According to r²SCAN+rVV10, Hf$_2$N$_2$Te (I4/mmm, #139) has a net spin moment of 0.00 μB/atom.
According to r²SCAN, OsAl$_{12}$ (Im$\bar{3}$, #204) has a formation energy of -0.15 eV atom⁻¹.
At the r²SCAN level, Ba2Ac2CuGa3 (Pmm2) shows a net spin moment of 0.00 μB/atom.
At the HSE06 level, Bi$_2$O$_2$Te (I4/mmm, #139) shows a calculated E$_{gap}$ of 0.30 eV.
According to HSE06 with charge correction, band edges from PBE+U shifted to HSE06, Ca in 400 nm of Ga21In15N36, doped to 3e16 cm⁻³ has a trap energy measured from the top of the valence band of 0.4775 eV.
According to r²SCAN+rVV10, PdInCl7 (C222) has a calculated E$_{gap}$ of 1.27 eV.
At the r²SCAN+rVV10 level, K$_6$CuBiO$_2$ (C2/m, #12) shows a D$_{calc}$ of 3.19 g cm⁻³, an E$_{compound}$ − E$_{competing}$ phases of 18 meV/atom and a cohesive energy per atom of 2.71 eV atom⁻¹.
At the r²SCAN level, Sn in Si(001) exposed to F at Δμ_F = −0.23 eV shows a chemical potential at which the surface clears of -0.673 eV, a mean surface stress τ of 0.299 N/m, a margin to a phase boundary of 0.062 eV and an energy of segregation of -0.0849 eV.
At the r²SCAN level, Al$_2$Mo$_3$O$_{12}$ (R$\bar{3}$, #148) shows a volume of 15.8 Å³ per atom.
According to r²SCAN, H in an interstitial position (H$_{\mathrm{i}}$) in Lu$_2$MgNiCd (Amm2, #38) has a single-atom hydrogen binding energy in the host of 0.65 eV, a ΔV on adding one H atom of 0.8 Å³ and a Δμ$_{tot}$ of the cell upon incorporation of a single H atom of 0.00 Bohr magnetons.
According to r²SCAN, the (51$\bar{1}$) surface of AcPt$_2$Si$_2$ (C2/m, #12) has an E$_{vac}$ − E$_F$ of 3.46 eV.
According to PBEsol, WP (P$\bar{6}$m2, #187) has a volume of 14.2 Å³ per atom. As measured, WP (Pnma) has a volume of 14.39 Å³/atom (diffraction).
At the r²SCAN+rVV10 level, Cs2PdH4 (P42/mnm) shows a formation energy of -0.35 eV atom⁻¹.
According to r²SCAN, CdBe$_2$SiSe$_5$ (P1, #1) has a D$_{calc}$ of 4.65 g cm⁻³, an E$_{compound}$ − E$_{competing}$ phases of 76 meV/atom and a cohesive energy per atom of 3.57 eV atom⁻¹.
According to the study of a defect (r²SCAN+rVV10, against HSE06's band edges), H in an interstitial position (H$_{\mathrm{i}}$) in 6R-PbI$_2$ (R$\bar{3}$m, #166) has a formation energy of the defect with the Fermi level at mid-gap, under growth conditions that favour it of 2.11 eV.
At the PBE-D4 level, the ZIF built from Be nodes and linkers having F in positions 2, 4 and 5 shows a stiffness under uniform strain of 10.6 GPa, a static dielectric constant of 2.08 and a D$_{calc}$ of 1.38 g cm⁻³.
According to r²SCAN, the (001) surface of ThPt2 (I4/mmm) has an E$_{vac}$ − E$_F$ of 3.59 eV.
At the r²SCAN level, Ge: germanium with 2 C and 1 N added, and 4 Ge removed, in charge state −1, structure fd7cac shows an energy relative to the starting structure of -0.63 eV.
According to RPBE against the same structure, cubic Laves phase ZrIr$_2$ (compare: structure) has a RPBE energy relative to the lower-energy structure reported for its trial of 96 meV/atom.
At the drift-diffusion with the PBEsol/HSE06 barrier level, MOS stack (gate TaC, dielectric 2.75 nm HfO$_2$, IL 0.5 nm SiO$_2$) with 1 Nb and 3 Ru at the contact plane and 3 N at the O plane shows a threshold voltage V$_{th}$ of 0.393 V and a channel sheet charge density of 4.49 10¹²/cm².
At the r²SCAN level, rock-salt CrN (Fm$\bar{3}$m, #225) shows a maximum local moment m$_{max}$ of 2.33 Bohr magnetons, a saturation magnetization of 0.00 T and a ferromagnetic stabilization energy relative to the lowest competing magnetic order of -249 meV per magnetic atom. Measurements on it find an ordered moment of 2.4 μB (for Cr, in the orthorhombic phase below the Néel point, by neutron diffraction).
At the HSE06 level, Hg$_2$ScTaO$_6$ (R$\bar{3}$, #148) shows a calculated E$_{gap}$ of 2.90 eV.
At the DD-r²SCANH with spin-orbit coupling level, RbAlP$_2$O$_6$F$_2$ (P$\bar{3}$m1, #164) shows a difference between the lowest direct and fundamental band gaps (E$_{dir}$ − E$_g$) in DD-r2SCANH of 0.00 eV.
According to r²SCAN, Na$_9$Li$_{19}$Si$_7$O$_{28}$ (P1, #1) has a volume of 10.3 Å³ per atom.